First-principles data

We ran DFT (r2SCAN) on NaTlO2 (space group R-3m) and found that its cell volume per atom is 13.4 A^3/atom.

We ran DFT (r2SCAN) on B1 CaO (under 5 GPa pressure) and found that its cell volume per atom is 13.3 A^3/atom. Measurements on CaO (Fm-3m) at ambient pressure find a volume of 13.95 Å³/atom (298 K, diffraction).

We ran DFT (LDA) on D022 Al3V (ε_[110] = +1.5%, uniaxial) and found that its computed band gap is 0.00 eV.

When rock-salt BaS (space group Fm-3m) is calculated with DFT-PBEsol, the cell volume per atom is 31.9 A^3/atom. When BaS (Fm-3m) is measured, the volume is 32.58 Å³/atom (diffraction).

When Ru3Ag (space group P4/mmm) is calculated with DFT (r2SCAN), the formation energy per atom is 0.38 eV/atom.

We ran DFT (r2SCAN) on N3Rb (space group P4/mmm) and found that its effective mass of electrons is 0.64 m0.

When B1 CaTe (-2% (111) biaxial strain) is calculated with TPSS, the cell volume per atom is 31.8 A^3/atom. As measured, unstrained CaTe (Fm-3m) has a volume of 31.93 Å³/atom (diffraction).

When BN (space group Fmm2) (under 4 GPa pressure) is calculated with DFT (r2SCAN), the mh* (harmonic average over directions) is 0.908 m0.

When MgZn3O4 (space group Cm) is calculated with PET-OMAD-S (machine-learned potential), the transverse sound velocity vt of the polycrystalline aggregate is 2.834 km/s and the Debye temperature ΘD from the average sound velocity is 417.2 K.

When rock-salt TaC (space group Fm-3m) (at 12 GPa) is calculated with DFT-PBEsol, the lattice constant a is 4.392 Å, the volumetric mass density is 15.13 g/cm^3, the mean distance to the closest neighbouring atom is 2.196 Å, the shortest C–X distance (X in the first shell) is 2.196 Å, the longest C–neighbour distance in the first coordination sphere is 2.196 Å and the volumetric change is -3.209 %. Experiment gives TaC (Fm-3m) at ambient pressure a = 4.45 Å. Experiment gives TaC (face-centred cubic, Fm-3m) at ambient pressure a density of 14.3 g/cm³.

We ran DFT (r2SCAN) on D022 Al3Ti (ε_[001] = -0.8%, uniaxial) and found that its density of states within about 0.2 eV of the Fermi energy is 0.415 states/eV per atom, its ⟨vF⟩ is 4.877 10⁵ m/s, its isotropically averaged Drude plasma energy is 4.390 eV, its ab-plane unscreened plasma frequency is 4.522 eV, its ωp ∥ c is 4.114 eV and its product of resistivity and electron mean free path, averaged over directions is 14.24 10⁻¹⁶ Ω m².

We ran PBEsol+D3(BJ) on NaSbZn (space group P4/nmm) and found that its density of states within about 0.2 eV of the Fermi energy is 0.109 states/eV per atom.

We ran DFT (r2SCAN) on wurtzite OZn (space group P63mc) (under 7.5 GPa pressure) and found that its computed lowest direct bandgap is 1.340 eV. In experiments on OZn (P63mc) at ambient pressure, the band gap is 3.2 eV (300 K).

We ran DFT-PBEsol on sellaite (F2Mg) and found that its lowest optical phonon frequency at Γ (imaginary shown as negative) is 76.03 cm⁻¹, its orientation-averaged phonon thermal conductivity at 300 K is 19.85 W/(m K), its phonon thermal conductivity perpendicular to the c-axis at 300 K is 16.48 W/(m K), its phonon thermal conductivity along the c-axis at 300 K is 26.58 W/(m K) and its direction-averaged lattice contribution to the thermal conductivity at 300 K with every element isotopically pure is 20.12 W/(m K). In experiments on it, the thermal conductivity is 14.6 W/(m K) (329 K), the thermal conductivity is 21 W/(m K) (single crystal, in the basal plane) and the thermal conductivity is 21 W/(m K) (rutile, single crystal, along c, 300 K).

We ran DFT-PBE on double perovskite Cs2F6NaY and found that its cell volume per atom is 19.5 A^3/atom.

We ran DFT (LDA) on ordered ZnS0.5Te0.5 (space group P3m1) (under 2 GPa pressure) and found that its computed lowest direct bandgap is 0.398 eV.

We ran PBEsol+D3(BJ) on AlInSi (space group F-43m) and found that its density of states within about 0.2 eV of the Fermi energy is 0.251 states/eV per atom and its ⟨vF⟩ is 9.710 10⁵ m/s.

We ran optB86b-vdW on alpha-Zr (under 6 GPa pressure) (remark: without LO-TO splitting) and found that its ω_max(Γ) is 187 cm⁻¹.

We ran DFT-PBEsol on 2H-Ag (ε_[1-100] = +1%, uniaxial) and found that its lowest optical phonon frequency at Γ (imaginary shown as negative) is 71.83 cm⁻¹, its λe-ph is 0.149 and its electron mean free path λ (300 K) is 43.32 nm. Experiment gives unstrained Ag (Fm-3m) an electron–phonon coupling constant of 0.11 (tunnelling).

We ran RPBE on TaRhAl2 (space group P4/mmm) and found that its density of states within about 0.2 eV of the Fermi energy is 0.536 states/eV per atom and its ⟨vF⟩ is 4.869 10⁵ m/s.

We ran DFT-PBEsol on OsO2 (space group P42/mnm) (at 15 GPa) and found that its lattice constant a is 4.371 Å, its c is 3.159 Å, its volumetric mass density is 12.23 g/cm^3, its mean distance to the closest neighbouring atom is 1.914 Å, its shortest Os–X distance (X in the first shell) is 1.914 Å and its longest Os–neighbour distance in the first coordination sphere is 1.970 Å. In the lab, OsO2 (rutile type, P42/mnm) at ambient pressure shows a = 4.503, c = 3.184 Å. In the lab, OsO2 (rutile, P42/mnm) at ambient pressure shows a density of 11.4 g/cm³.

We ran DFT-PBEsol on NiAs-type PtSn (under 4 GPa pressure) and found that its cell volume per atom is 19.5 A^3/atom. In the lab, PtSn (P63/mmc) at ambient pressure shows a volume of 19.81 Å³/atom (diffraction).

When AgAl2Ti (space group P4/mmm) is calculated with DFT-PBEsol, the product of resistivity and electron mean free path, averaged over directions is 12.74 10⁻¹⁶ Ω m², the ρλ perpendicular to the c-axis is 13.28 10⁻¹⁶ Ω m², the (ρλ)_c is 11.78 10⁻¹⁶ Ω m², the Voigt-Reuss-Hill Poisson ratio ν_VRH is 0.313, the polycrystalline P-wave velocity is 5.796 km/s and the transverse sound velocity vt of the polycrystalline aggregate is 3.024 km/s.

When C3HfTa2 (space group I4/mmm) is calculated with MACE-MPA-0 (machine-learned potential), the stiffness matrix element C44 is 206.8 GPa, the Voigt-Reuss-Hill Poisson ratio ν_VRH is 0.225, the polycrystalline P-wave velocity is 6.872 km/s, the transverse sound velocity vt of the polycrystalline aggregate is 4.093 km/s and the Debye temperature ΘD from the average sound velocity is 596.4 K.

When wurtzite SZn (+1.5% (0001) biaxial strain) is calculated with DFT-PBEsol, the lattice constant a is 3.835 Å, the c is 6.144 Å, the volumetric mass density is 4.135 g/cm^3, the mean distance to the closest neighbouring atom is 2.327 Å, the shortest Zn–X distance (X in the first shell) is 2.327 Å and the longest Zn–neighbour distance in the first coordination sphere is 2.336 Å. Experimentally, unstrained SZn (wurtzite 2H, P63mc) has a density of 4.09 g/cm³ (X-ray density). Experimentally, unstrained SZn (wurtzite, P63mc) has a = 3.81, c = 6.23 Å.

We ran r²SCAN+D3(BJ) on Na2Te (space group Fm-3m) and found that its cell volume per atom is 31.2 A^3/atom. Experimentally, it has a volume of 32.60 Å³/atom (diffraction).

When antifluorite Mg2Sn (-1.5% (001) biaxial strain) is calculated with optB88-vdW, the density of states within about 0.2 eV of the Fermi energy is 0.071 states/eV per atom, the E_strain is 3.189 meV per atom and the average in-plane normal stress (+ tensile, − compressive) is -1.391 GPa.

We ran hybrid DFT (HSE06) on rutile SnO2 (space group P42/mnm) (+1.5% biaxial strain in the (001) plane, other dimensions held) and found that its computed lowest direct bandgap is 2.326 eV. In experiments on SnO2 (P42/mnm), the band gap is 3.5 eV (n-type electrode).

We ran DFT (r2SCAN) on anti-CdI2-type CTa2 and found that its formation energy per atom is -0.73 eV/atom. Measurements on it find a formation enthalpy of -200.4 kJ/mol, or -0.6924 eV/atom (powder, 298 K, torsion-effusion CO equilibrium pressures at 1740-1900 K).

When AlWCO (space group P3m1) is calculated with DFT-PBEsol, the computed band gap is 0.00 eV.

We ran DFT (LDA) on CaCl2 (space group Fm-3m) and found that its Voigt-Reuss-Hill Poisson ratio ν_VRH is 0.346, its polycrystalline P-wave velocity is 5.253 km/s, its transverse sound velocity vt of the polycrystalline aggregate is 2.550 km/s and its Debye temperature ΘD from the average sound velocity is 299.2 K.

When antifluorite Rb2Se (space group Fm-3m) is calculated with HSE06@PBE, the computed band gap is 2.71 eV.